At the DFT (PBEsol) level, Ta4Nb7 (space group P-1) (-1.5% biaxial strain in the (001) plane, other dimensions held) shows an electronic DOS in a window of about ±0.4 eV centered on the Fermi energy of 1.354 states/eV per atom, a strain-induced change in total energy of 11.37 meV atom⁻¹ and an average in-plane stress (tensile positive) of -6.576 GPa.

Experiment gives unstrained MoP2 (orthorhombic Cmc21) a band gap of 0 eV (metallic, no gap). At the hybrid DFT (HSE06) level, molybdenum diphosphide (space group Cmc2₁) (-0.8% equibiaxial strain in (001)) shows a computed energy gap of 0.00 eV.

According to DFT (PBEsol), Ca₄O₁₁Zr₄ (space group Amm2) (cell parameters taken from Sr₄Zr₄O₁₁) (remark: doubtful: the gap is so narrow that the bands may be crossed or inverted) has a computed energy gap of 0.06 eV.

Experiment gives unstrained Mn2B (tetragonal, I4/mcm) a = 5.149, c = 4.209 Å and a density of 7.2 g/cm³ (298 K). According to DFT (r2SCAN), Mn2B (space group I4/mcm) (-1.5% biaxial strain in the (001) plane) has a unit-cell parameter a of 4.947 angstrom, a c-axis lattice parameter of 4.127 angstrom, a density ρ of 7.938 g/cm³, a mean nearest-neighbour (NN) spacing of 2.105 angstrom, a minimum first-shell distance around Mn of 2.125 angstrom and a longest Mn–X distance (X = first-shell neighbor) of 2.628 angstrom.

In the lab, TeO2 (alpha-TeO2 (paratellurite), P41212) shows a smallest direct gap of 3.79 eV (powder, diffuse reflectance spectroscopy). According to DD-RSH-CAM, tellurium(IV) oxide (space group C2/c) has a computed minimum direct band gap of 5.546 eV.

At the PET-MAD-S 1.6 (machine-learned potential) level, AlC₂Hf₄Se (space group P6̄m2) (+1.5% biaxial (0001) strain at constant perpendicular cell length) shows a strain-induced change in total energy of 7.345 meV atom⁻¹ and an average in-plane stress (tensile positive) of 4.746 GPa.

According to hybrid DFT (HSE06), CdPb₄S₅ (space group I4/mmm) (under uniaxial strain of -2% in the [100] direction) has a computed minimum direct band gap of 1.267 eV, a strain-induced change in total energy of 2.201 meV atom⁻¹ and a uniaxial stress σ (positive in tension) of -1.302 GPa.

According to DFT (r2SCAN), KAg2PCl6 (space group R3) (+2% biaxial strain in the (0001) plane) has a computed minimum direct band gap of 2.936 eV.

According to TASK, Cl₇FeTe (space group P1) (at 8 GPa) has a magnetic moment per atom of 0.56 μB per atom.

At the r²SCAN+rVV10 level, GeMnSe₄ (space group C2/m) (ferromagnetic configuration) shows a magnetic moment per atom of 0.47 μB per atom.

According to MS1, GaHf₄Se₈ (space group F4̄3m) has an enthalpy of formation of -1.16 eV/atom.

According to hybrid DFT (HSE06), MnCu2Zn (space group P4/mmm) has an electronic DOS in a window of about ±0.4 eV centered on the Fermi energy of 0.271 states/eV per atom and a largest on-site spin moment of 4.176 μ_B.